Simulation summary

Formula & Space group & Functional & Remark & Total (electronic + ionic) dielectric constant & lab value \\
\hline
Bi₂MoO₆ & P2₁/c & HSE06+D3 & D3 may have made this false & 27 & - \\
wurtzite CdS & P6₃mc & GGA-PBE & - & 10 & static permittivity = 8.9 (300 K) \\
danburite (B₂CaO₈Si₂) & - & BLYP & - & 8 & static permittivity = 6.74 (by parallel-plate capacitance, on a single crystal) \\
CsCl-type TlBr & Pm-3m & r²SCAN0 & - & 60 & static permittivity = 29.8 (BCC, 300 K) \\
O₂Zr & P4₂/nmc & revPBE+D3 & - & 63 & static permittivity = 26 (tetragonal, ceramic, 298 K, at 100 kHz) \\
zinc-blende CdTe & F-43m & PBE0 & - & 10 & static permittivity = 10.6 (300 K) \\
2H-GaS & - & r²SCAN0 & - & 7 & static permittivity = 8.63 (average over crystal directions) \\
Ba₃NiO₉Sb₂ & P6₃mc & r²SCAN+D4, with PBEsol+U's ε∞ & - & 18 & Ba3NiO9Sb2 (P63/mmc): static permittivity = 14 (ceramic, at 7.8 GHz) \\
orthorhombic Br₃CsPb & - & r²SCANh & - & 23 & static permittivity = 20.5 (MHz dielectric measurement) \\
Ag2MoO4 & Fd-3m & RPBE & - & 19 & static permittivity = 8.08 (ceramic, microwave, sintered at 450 C) \\
ceria (CeO₂) & Fm3̄m & r²SCAN0 & - & 26 & static permittivity = 22 (ceramic) \\
AlHLiO₅P & P1̄ & r²SCAN & - & 7 & - \\
chalcopyrite P₂SnZn & I4̄2d & PBE0 & - & 12 & static permittivity = 10 (chalcopyrite, 300 K) \\
layered perovskite Nb₂O₇Sr₂ & Cmc2₁ & GGA-PBE & - & 79 & static permittivity = 42 (at 100 kHz) \\
perovskite O₃PrSc & - & revPBE & - & 30 & O3PrSc (Pnma): static permittivity = 29 (film, along b, microwave microscopy) \\
spinel CdCr₂S₄ & Fd3̄m & PBE+D3 & D3 may have made this false & 13 & static permittivity = 9.79 (spinel, 300 K) \\
X2-Y2SiO5 & C2/c & RPBE & - & 13 & static permittivity = 10.39 (monoclinic, single crystal, along b, 296 K, multi-mode whispering gallery microwave resonator) \\
rock-salt NaCl & Fm-3m & HSEsol & - & 6 & static permittivity = 6.12 (293 K) \\
orthorhombic perovskite FeO₃Tb & - & RPBE & - & 55 & static permittivity = 21.7 (orthorhombic perovskite, single crystal, along c, 300 K, infrared reflectivity fit) \\
Ba3V4O13 & C2/c & r²SCAN & - & 10 & static permittivity = 9.6 (polycrystal, microwave dielectric measurement) \\
O₆Sr₂TaY & P2₁/c & r²SCAN & - & 26 & Sr(Y0.5Ta0.5)O3 (alloy, perovskite): static permittivity = 28 (ceramic, microwave frequency) \\
fluorite-type F₂Pb & - & HSEsol & - & 34 & static permittivity = 29.3 (cubic) \\
wulfenite (MoO₄Pb) & - & B3LYP & - & 49 & static permittivity = 40.6 (tetragonal, along c) \\
perovskite O₃ScSm & - & PBE0 & - & 23 & static permittivity = 24 (capacitance at room temperature) \\
rock-salt LiBr & Fm-3m & r²SCAN0 & - & 14 & static permittivity = 13.33 \\
C-type O₃Sc₂ & - & HSEsol & - & 14 & static permittivity = 14 \\
KVO3 & Pbcm & r²SCAN+D3 & - & 11 & static permittivity = 9.5 (single crystal, along Z) \\
wurtzite BeO & P63mc & GGA-PBE & - & 7 & static permittivity = 6.5 (wurtzite, 293 K, at 1 MHz) \\
corundum-type Mg4Ta2O9 & P-3c1 & LDA & - & 12 & static permittivity = 10 (ceramic, microwave frequency) \\
KIO4 & I41/a & r²SCANh & - & 6 & static permittivity = 5.09 (scheelite structure, polycrystal, 298 K) \\
BaO₅Si₂ & Pnma & r²SCAN+D4 & - & 8 & static permittivity = 6.7 (polycrystal, 92% dense, Hakki-Coleman resonator) \\
chrysoberyl (Al₂BeO₄) & - & RPBE & - & 10 & static permittivity = 8.93 (chrysoberyl) \\